Simulation summary

NbMo3SSe7 [P3m1], -1.6% biaxial strain in the (0001) plane by GFN1-xTB (tight binding) -> average DOS within approximately ±0.4 eV of the Fermi level 0.307 states/eV per atom
rhombohedral Na3VSSe3 [#160] by hybrid DFT (HSE06) -> calculated E_gap 2.7 eV
orthorhombic TaFeNi2 intermetallic [#38] by DFT-PBEsol -> calculated E_gap 0.0 eV
rhombohedral TaCo3 intermetallic [#166] by DFT (r2SCAN) -> calculated E_gap 0.0 eV
orthorhombic zirconium selenide ZrSe3 [#63], at 1 GPa by DFT (LDA) -> volume per atom 22 Å³/atom [lab value: ZrSe3 (P21/m) at ambient pressure: volume 23.89 Å³/atom (diffraction)]
trigonal cesium lithium zirconium fluoride CsLiZrF6 [#163] by PET-MAD-S 1.6+D3(BJ) (machine-learned potential) -> polycrystalline shear modulus in the Voigt-Reuss-Hill approximation 11.38 GPa, E_VRH 30.12 GPa, highest Γ-point phonon frequency of the simulation cell 602.8 cm-1, energy per atom referenced to the P312 atomic arrangement -0.123 meV atom⁻¹, Poisson's ratio ν_H in the Hill approximation 0.323, polycrystalline longitudinal elastic wave velocity v_l 3.530 km/s
monoclinic In5P2Bi2Sb [#5], +0.75% biaxial strain in the (001) plane by SG4 -> strain energy 0.701 meV atom⁻¹, mean in-plane stress σ_∥ (positive = tensile) 0.478 GPa
CuCoSnSe4 [Imma], on the lattice of CuCoSnS4 by DFT (r2SCAN) -> elastic Debye temperature θ_D 303.7 K
ScRhGa [Pnma] by vdW-DF -> average DOS within approximately ±0.4 eV of the Fermi level 0.647 states/eV per atom
rhombohedral calcium chromium bromide CaCrBr6 [#148] by DFT-PBEsol (remark: without LO-TO splitting) -> top zone-centre optical mode 244 cm-1
orthorhombic CoCu2Al4 intermetallic [#65] by DFT (r2SCAN) -> volume per atom 14 Å³/atom
trigonal ordered CdSe0.5Te0.5 [#156] by DFT (r2SCAN) -> elastic stiffness c33 74.92 GPa, elastic stiffness c44 11.92 GPa, Poisson's ratio ν_H in the Hill approximation 0.357, polycrystalline longitudinal elastic wave velocity v_l 3.370 km/s, polycrystalline shear wave velocity 1.587 km/s, elastic Debye temperature θ_D 167.5 K